DFT results

higher manganese silicide Mn15Si26 by PBE0 => theoretical band gap 0.48 eV; vs experiment: band gap 0.7 eV (single crystal, thermal gap, extrapolated to 0 K, corrected for MnSi precipitates, resistivity vs temperature)
orthorhombic gadolinium orthoferrite by PBE0 => theoretical band gap 4.40 eV; vs experiment: band gap 2.18 eV (powder, UV-vis diffuse reflectance)
bixbyite dysprosia by DFT-PBEsol (remark: 4f levels left out) => theoretical band gap 3.92 eV; vs experiment: band gap 4.8 eV
NaYbS2 (space group R-3m) by r2SCANh => theoretical band gap 1.12 eV; vs experiment: band gap 2.7 eV (optical absorption)
MnSO4 (space group Cmcm) by DFT-HSE06 => theoretical band gap 5.97 eV
corundum-type Mg4Ta2O9 (space group P-3c1), geometry: r2SCAN by G0W0 from r2SCAN => theoretical band gap 6.94 eV
(NH4)6Sb4(SO4)3F12 (space group P3) by RPBE (remark: it relaxed far from the starting structure) => theoretical band gap 4.15 eV
red lead (Pb3O4), geometry: r2SCAN by DD-r2SCANH with spin-orbit coupling => theoretical band gap 2.59 eV; vs experiment: band gap 2.14 eV (red lead)
potassium tetracyanocadmate (K2Cd(CN)4) (space group Fd-3m) by revTPSS => theoretical band gap 6.32 eV
Pb4(BO3)2(SO4) (space group P2_1/c), geometry: r2SCAN by an optimally tuned hybrid with spin-orbit coupling => theoretical band gap 4.72 eV; vs experiment: band gap 4.03 eV (monoclinic)
orthorhombic yttrium fluoride by rVV10 => theoretical band gap 7.61 eV
B3 beryllium sulfide, geometry: r2SCAN by mTASK => theoretical band gap 4.83 eV; vs experiment: band gap 5.5 eV
chalcopyrite AgGaSe2 (space group I-42d) by r2SCANh => theoretical band gap 1.45 eV; vs experiment: band gap 1.82 eV (chalcopyrite)
Cs2Sb (space group Pnma), r2SCAN+rVV10 optimized structure by G0W0 from PBE => theoretical band gap 1.05 eV
hexagonal La2O2S (space group P-3m1) by LAK => theoretical band gap 3.51 eV
Pb7Bi4Se13 (space group C2/m) by DFT-r2SCAN => theoretical band gap 0.89 eV; vs experiment: band gap 0.29 eV (monoclinic)
TiCl4 (space group P21/c) by optB86b-vdW => theoretical band gap 3.23 eV
KBiSe2 (space group R-3m) by vdW-DF-cx => theoretical band gap 1.14 eV; vs experiment: band gap 1.09 eV (powder, diffuse reflectance)
palladium iodate (Pd(IO3)2) (space group Pbca), r2SCAN+rVV10 optimized structure by DD-r2SCANH with spin-orbit coupling => theoretical band gap 3.25 eV
BaLa2In2S7 (space group Pbam), on the r2SCAN structure by PBE0 => theoretical band gap 2.91 eV
Ba3Cr2O8 (space group R-3m) by r2SCAN0 => theoretical band gap 3.31 eV
1T-platinum disulfide by DFT-PBEsol => theoretical band gap 0.18 eV; vs experiment: band gap 0.95 eV (layer-type structure)
zirconium triiodide (ZrI3) (space group Pmmn) by DFT-r2SCAN => theoretical band gap 0.44 eV
hessite (silver telluride) by DFT-HSE06 => theoretical band gap 0.00 eV; vs experiment: band gap 0.01 eV (absorption derived from THz-to-UV reflectivity)
CsCl-type cesium iodide, r2SCAN+rVV10 optimized structure by G0W0 from HSE06 => theoretical band gap 6.41 eV; vs experiment: band gap 6.2 eV
pyrophanite (manganese titanate) by rev-vdW-DF2 => theoretical band gap 1.23 eV
tetragonal spinel LiZnNbO4 (space group P4322) by r2SCAN0 => theoretical band gap 5.80 eV
orthorhombic silicon diselenide, r2SCAN+rVV10 optimized structure by G0W0 from r2SCAN, plus r2SCAN's shift by spin-orbit coupling => theoretical band gap 3.49 eV; vs experiment: SiSe2 (phase not stated): band gap 2.4 eV
orthorhombic perovskite samarium orthoferrite, DFT+U geometry obtained with the r2SCAN functional by PBE0 (remark: 4f levels left out) => theoretical band gap 4.39 eV; vs experiment: optical gap 2.06 eV
Ba2ZrS4 (space group I4/mmm), r2SCAN+rVV10 optimized structure by G0W0 from r2SCAN, plus r2SCAN's shift by spin-orbit coupling => theoretical band gap 1.77 eV
silver niobate (AgNbO3) (space group Pbcm), geometry: r2SCAN by G0W0 from r2SCAN => theoretical band gap 3.32 eV; vs experiment: band gap 2.8 eV (polycrystal, UV-vis absorption)
wurtzite AlN (space group P63mc) by revPBE => theoretical band gap 3.94 eV; vs experiment: band gap 6.02 eV (298 K, direct)